DFT results

Compound; Symmetry; System; Theory; Cell volume per atom [Å³/atom]; experimental value
Fe2CoNi2; I4mm; -; EAM (force field); 11; -
RuIrCo2; C2/m; -0.8% uniaxial strain along [010]; PET-OMat-S (machine-learned potential); 13; -
IrPt4Al7; P2/m; -; PET-OMAD-S (machine-learned potential); 17; -
BaSb2; Pa-3; -; PBE+D3(BJ); 44; BaSb2 (P21/m): volume 35.13 Å³/atom (diffraction)